Computed values

formula	symmetry	system	theory	remark	result	measured
HfPd	P4/nmm	-	r2SCAN	-	Debye temperature (elastic) 265.7 K	-
Pb₃Sc₂O₆	I4/mmm	-	MACE-MPA-0 (machine-learned potential)	without LO-TO splitting	ω_max(Γ) 566 cm^-1	-
C₅H₅ClIN	P2₁/m	-2.25% uniaxial strain along [001]	r²SCAN+D3(BJ)	doubtful	conduction-band effective mass 2.72 m_0	-
SrBF5	Pmn21	-	HSE06	-	threshold energy for strong absorption (10 per micrometer) 10.77 eV; reflectance at 589 nm 2.916 %; optical constant n at 589 nm 1.412; k (589 nm) 0.000; optical constant n at 193 nm 1.464; k (193 nm) 0.000	-
FeB-type titanium monosilicide	-	-	rMS-RPBEl	-	average DOS within approximately ±0.2 eV of the Fermi level 0.290 states/eV per atom	-
Sr2SeI2	R-3m	-	SevenNet-0+D3(BJ) (machine-learned potential)	-	bulk modulus K 17 GPa	-
Ag₂ZnCl₄	Aem2	-	vdW-DF2	doubtful: it includes the strain energy of another functional's geometry	E_form -0.95 eV/atom	-
Ba₃Ca₂Nb₄O₁₅	P3m1	-	HSE06	doubtful: the result may have an error that comes from the set-up or the analysis	d_avg (Ca site to first-shell neighbours) 2.711 Å	-
Ir₈Ni	I4/mmm	+2% biaxial strain in the (110) plane	WC	-	average DOS within approximately ±0.2 eV of the Fermi level 1.157 states/eV per atom	-
Ag₃CuS₂	I4₁/a	-	DD-r²SCANH	-	threshold energy for strong absorption (10 per micrometer) 2.599 eV; reflectance at 589 nm 28.91 %; optical constant n at 589 nm 3.316; k (589 nm) 0.171; optical constant n at 193 nm 1.964; k (193 nm) 1.705	-
Co₃Zn₂Pb	P-3m1	-	PET-OMat-S (machine-learned potential)	without LO-TO splitting	ω_max(Γ) 226 cm^-1	-
In3GaS4Te2	Cm	-	PET-OMat-S (machine-learned potential)	-	bulk modulus K 17 GPa	-
Pd₂B	Pnnm	+1.5% biaxial strain in the (001) plane	GAM	-	average DOS within approximately ±0.2 eV of the Fermi level 0.281 states/eV per atom	-
KAt	F-43m	-	HSE06	-	density ρ 3.034 g/cm^3; mean distance to the closest neighbouring atom 3.538 Å; unit cell dimension a 8.170 Å; shortest distance between potassium and a neighbouring atom 3.538 Å	-
GaAlPAs	P3m1	+3% biaxial strain in the (0001) plane, other dimensions held	PBEsol	without LO-TO splitting	ω_max(Γ) 382 cm^-1	-
alpha-cristobalite silicon(IV) oxide	-	-	PET-OMat-S (machine-learned potential)	-	volume 15.3 Å³ per atom	volume = 14.27 Å³/atom (296 K, diffraction)